Compound & Space group & Case & experimental value & Functional & Remark & Result \\
\hline
V2B & I4/mcm, No. 140 & - & - & rMS-RPBEl & - & density of states within about 0.4 eV of the Fermi energy 0.580 states/eV per atom \\
Cu4Zn2Ge2Se5S3 & P1 & - & - & DFT-r2SCAN & - & enthalpy of formation -0.48 eV atom⁻¹ \\
2H-MoTe2 & P63/mmc & - & smallest direct gap = 1.06 eV (roughly, as the A exciton's energy, at an unstated temperature, by spectroscopic ellipsometry, on exfoliated multilayer flakes) & HISS+SOC & - & calculated lowest direct bandgap 1.247 eV \\
ordered Sr0.5Ca1.5Pb3Ga & R3m, No. 160 & fixed SrCa3Mg6Ga2 cell & - & DFT-r2SCAN & doubtful & density of states within about 0.4 eV of the Fermi energy 0.432 states/eV per atom \\
HfPt2Se5Te & Cm & - & - & rVV10 & - & lowest zone-center optical phonon frequency (negative if imaginary) 41.66 cm-1 \\
ordered PdNi2Zn0.5Cd2.5 & I4/mmm, No. 139 & at 6 gigapascals & - & DFT-r2SCAN & - & dilatation ΔV/V -3.961 % \\
ThSiSe & I4/mmm, No. 139 & - & - & DFT-r2SCAN & - & atomic volume 23.7 Å3/atom \\
BaAgSn3 & I4mm, No. 107 & - & - & PET-OMat-S (machine-learned potential) & - & enthalpy of formation -0.42 eV atom⁻¹ \\
LiFeO2 & P2/c & - & LiFeO2 (cubic, Fm-3m): density = 4.368 g/cm³ (single crystal) & DFT-PBEsol & - & density 4.508 g/cm^3; average nearest-neighbor distance 1.944 Å; cell length a 2.946 Å; lattice parameter b 6.019 Å; c-axis length 4.894 Å; conventional unit-cell parameter β 126.4 deg \\
KCuTe & P-6m2, No. 187 & - & - & DFT-HSE06 & - & calculated lowest direct bandgap 1.700 eV \\
La2N & P-3m1, No. 164 & - & - & DFT-PBEsol & - & lowest zone-center optical phonon frequency (negative if imaginary) 93.53 cm-1; basal-plane resistivity due to electron-phonon scattering at 300 K 29.87 μΩ·cm; phonon-limited electrical resistivity ρc at 300 K 42.95 μΩ·cm; total EPC strength λ 0.368; conduction-electron mean free path at 300 K 5.186 nm \\
Y2Au2Sn & Immm, No. 71 & - & - & MACE-MPA-0 (machine-learned potential) & without LO-TO splitting & highest Γ-point phonon frequency 149 cm-1 \\
RhPt3 & Pmmm, No. 47 & - & - & SCAN+rVV10 & - & calculated band-gap energy 0.00 eV \\
Ti2NbSi2 & P4/mbm & -1.5% uniaxial strain along [110] & - & DFT-HSE06 & - & lowest zone-center optical phonon frequency (negative if imaginary) 122.4 cm-1 \\
ordered Mg0.25Cd0.5Hg0.25S0.5Se0.5 & Pm, No. 6 & - & - & DFT-PBEsol & doubtful & total (electronic + ionic) dielectric constant 11.8 \\
ordered Hf0.5Zr0.5Pt2Ni & I4/mmm, No. 139 & - & - & DFT-HSE06 & - & enthalpy of formation -1.01 eV atom⁻¹ \\
AgIn2NiBiSb & C2, No. 5 & at 8 gigapascals & - & DFT-r2SCAN & - & lowest zone-center optical phonon frequency (negative if imaginary) 38.76 cm-1 \\
RbAlCl6 & P1, No. 1 & - & - & DFT-r2SCAN & - & atomic volume 33.5 Å3/atom \\
LaY2InN & P4/mmm, No. 123 & - & - & DFT-PBEsol & - & enthalpy of formation -1.03 eV atom⁻¹ \\
Ti6GaC & R-3 & - & - & DFT-HSE06 & doubtful: it includes the strain energy of another functional's geometry & enthalpy of formation -0.40 eV atom⁻¹ \\
Mg2LuAg & F-43m, No. 216 & - & - & HSEsol & - & calculated band-gap energy 0.00 eV \\
Zr2CO & R-3m, No. 166 & -1% [0001] uniaxial strain & - & HISS+SOC & - & density of states within about 0.2 eV of the Fermi energy 0.213 states/eV per atom; avg. Fermi velocity vF 7.966 10⁵ m/s; strain energy 1.251 meV/atom; uniaxial stress σ (positive in tension) -3.172 GPa \\
hexagonal CdTe & - & - & CdTe (F-43m): thermal conductivity = 7.5 W/(m K) (300 K); CdTe (zincblende, F-43m): thermal conductivity = 0.0628 W/(cm K) (approximate) & PET-OMAD-S (machine-learned potential) & - & lowest zone-center optical phonon frequency (negative if imaginary) 27.23 cm-1; mean κ_lat (T = 300 K) 5.123 W/mK; κL (⊥ c, 300 K) 4.838 W/mK; lattice thermal conductivity in the c direction at 300 K 5.694 W/mK; isotopically pure lattice thermal conductivity κ_pure at 300 K, averaged over x, y and z 5.212 W/mK \\
Pd5In & R32, No. 155 & - & - & DFT-PBEsol & - & density of states within about 0.2 eV of the Fermi energy 0.858 states/eV per atom; Voigt–Reuss–Hill shear modulus 53.20 GPa; modulus of elasticity (Hill average) 145.5 GPa; elastic stiffness constant C11 269.4 GPa; elastic stiffness constant C12 154.8 GPa; elastic stiffness constant C13 127.6 GPa \\